DFT results

Crystal; Symmetry; Case; Method; Remark; Result; observed
L12 PdFe3; -; nonmagnetic calculation; DFT-LDA; doubtful: it includes the strain energy of another functional's geometry; energy difference E − E(FM start) 64.25 meV per Fe atom; -
orthorhombic TiGeSi2O8; Immm, #71; -2% equibiaxial strain in (100); DFT (PBEsol); -; electron effective mass 1.00 m_e; -
NbMoSe4; -; sheet; LDA (VWN); -; density of electronic states g(E) within roughly 0.2 eV on either side of the Fermi level 0.674 states/eV per atom; -
monoclinic AlTaN2O; C2/m, #12; +2.4% equibiaxial strain in (001), other strain components zero; DFT (PBEsol); -; electron effective mass 0.48 m_e; -
trigonal hafnium zirconium nitride (HfZr2N3); P-3m1, #164; -; DFT (PBEsol); -; volume per atom 11.6 Å³/atom; -
alpha-V2O5; Pmmn, #59; -; DFT (PBE); doubtful: it includes the strain energy of another functional's geometry; heat of formation -2.21 eV/atom; formation enthalpy -1600 kJ/mol (298 K)
orthorhombic iron copper boride (FeCuB); Fdd2, #43; -; DFT (PBE); -; magnetic moment per atom 0.21 μB/atom; -
rutile GeO2; -; -; DFT (PBEsol); doubtful; theoretical bandgap energy 1.58 eV; band gap 4.68 eV (rutile)
tetragonal strontium iron bismuth oxide (Sr5Fe2BiO10); I4/mmm, #139; -; PBE+U; -; "lattice parameter a 5.394 Å; c 18.23 Å"; -
monoclinic CoNiGeSi; P21, #4; +1% equibiaxial strain in (001); PET-OMat-S (machine-learned potential); -; "strain-induced change in total energy 1.667 meV per atom; direction-averaged in-plane stress σip (positive for tension) 2.223 GPa"; -
wurtzite InSb; P63mc; -; r2SCAN meta-GGA; -; "elastic stiffness coefficient c44 17.24 GPa; Poisson's ratio (Voigt–Reuss–Hill average) 0.280; empirically estimated Vickers hardness 3.236 GPa; longitudinal sound speed in the polycrystalline material 3.547 km/s; transverse acoustic velocity vT in polycrystalline form 1.961 km/s; Debye characteristic temperature from elastic data 198.4 K"; "InSb (F-43m): Poisson's ratio 0.298 (isotropic average of measured elastic constants), longitudinal speed of sound 3.4 km/s, transverse speed of sound 1.91 km/s (293 K); InSb (zincblende, F-43m): Knoop hardness 2.19 GPa (300 K), Debye temperature 200 K (from elastic constants)"
GeBi2Te4; -; two-dimensional crystal, cell parameters taken from MnBi2Te4; DFT (PBE); -; ionization energy 5.05 eV; -